Calculated properties

Compound, Symmetry, Theory, Volume [Å³ per atom], experiment
TlCuThSe3, Cmcm, HSE06 hybrid DFT, 28.1, "volume 26.79 Å³/atom (100 K, diffraction)"
tavorite lithium vanadium fluorophosphate, -, r2SCAN+U, 10.9, -
YTiSbO6, P312, r2SCAN meta-GGA, 12.5, -
AuScS2, R-3m, r2SCAN+rVV10, 22.4, -
Zr2Zn2In, Cmmm, r2SCAN meta-GGA, 18.9, -
InAl2N3, Cmc21, r2SCANh, 11.8, -
Li2Zn3F8, C2/m, r2SCAN meta-GGA, 11.4, -
wolframite-type scandium tantalate, -, r2SCANh, 11.6, -